Simulation summary

optB86b-vdW run on MgCd2Te3 in Pm (remark: doubtful: it includes the strain energy of another functional's geometry) finished: mixing enthalpy with respect to R3m MgTe and R3m CdTe = 1.872 meV/atom
r2SCAN run on WPdCu in Cmcm (remark: without LO-TO splitting) finished: highest Γ-point phonon frequency = 235 1/cm
PBEsol run on CsVSSe2 in P-1 finished: density of electronic states g(E) within roughly 0.4 eV on either side of the Fermi level = 0.340 states/eV per atom, DOS spin polarization near E_F = -14.14 %, Hill shear modulus = 9.14 GPa, E_VRH = 23.39 GPa, maximum local spin moment = 0.429 Bohr magnetons, polycrystalline Poisson's ratio ν (Hill average) = 0.280
vdW-DF3-opt2 run on strontium arsenide (Sr3As2) in P-3m1 finished: bulk modulus B = 35 GPa
SevenNet-l3i5 (machine-learned potential) run on Ba2ScO3F in P4/nmm finished: volume = 17.4 Å^3/atom
r²SCAN-L run on Pt5Sn in P-62m finished: density of electronic states g(E) within roughly 0.2 eV on either side of the Fermi level = 0.807 states/eV per atom
PET-OMAD-S (machine-learned potential) run on In3Ga2Al2As7 in I-4m2 finished: volume = 25.1 Å^3/atom
TPSS run on AgCuSb in P4/nmm finished: density of electronic states g(E) within roughly 0.4 eV on either side of the Fermi level = 0.309 states/eV per atom
GAM run on Ba2AuAs in Fm-3m (remark: without LO-TO splitting) finished: highest Γ-point phonon frequency = 89 1/cm
WC run on Al3As2P in P3m1 finished: CBM effective mass = 0.31 m₀
MACE-MPA-0 (machine-learned potential) run on strontium orthoplumbate (Sr2PbO4) in P2_1/m, at 4 GPa finished: volume = 18.1 Å^3/atom [measured: Sr2PbO4 (Pbam) at ambient pressure: volume 15.47 Å³/atom (diffraction)]
SG4 run on TiTaGe2 in Pmmm finished: density of electronic states g(E) within roughly 0.2 eV on either side of the Fermi level = 0.547 states/eV per atom, average band velocity magnitude at E_F = 5.075 10⁵ m/s
PBEsol run on Y2CoPtC in P4/mmm finished: minimum optical phonon frequency ω_min at the Γ point (imaginary modes negative) = 17.02 1/cm
PBEsol run on BaFe2Si2N in I4/mmm finished: E_form = -0.56 eV per atom
SOGGA run on CaLiScIn in F-43m finished: E_form = -0.23 eV per atom
r2SCAN run on La2Ni2Al in Immm finished: minimum optical phonon frequency ω_min at the Γ point (imaginary modes negative) = 74.10 1/cm
HLE17 run on HfS2Br2 in P-1 (remark: doubtful) finished: hole effective mass (harmonic mean over directions) = 2.470 m₀
HSE06+D3 run on tetrafluoroethylene (C2F4) in P2_1/c, at 3 GPa finished: computed VBM–CBM gap = 6.84 eV
SevenNet-0 (machine-learned potential) run on Y2Ag3 in I4/mmm (remark: without LO-TO splitting) finished: highest Γ-point phonon frequency = 140 1/cm
r2SCAN run on Rb2IBrF2 in Cmcm finished: computed VBM–CBM gap = 2.18 eV
HSE06 run on KY2NbO6 in C2/m finished: computed lowest direct bandgap = 5.375 eV
r2SCAN run on RuRh2Zn in I-4m2 finished: ρ_ab (phonon-limited, 300 K) = 13.66 uOhm cm, ρ_c (phonon-limited, 300 K) = 29.78 uOhm cm, electron-phonon coupling strength λ = 0.390, average distance an electron travels between collisions at 300 K = 4.867 nm
AM05 run on gamma-SrRh2As2, +3.6% uniaxial strain along [001], other dimensions held finished: density of electronic states g(E) within roughly 0.2 eV on either side of the Fermi level = 0.597 states/eV per atom, elastic strain energy = 6.248 meV/atom, uniaxial stress (+ tensile, − compressive) = 2.905 GPa
r2SCAN run on AgCuSc2Se4 in I-42m, +0.75% uniaxial strain along [001] finished: total (electronic + ionic) dielectric constant = 9.9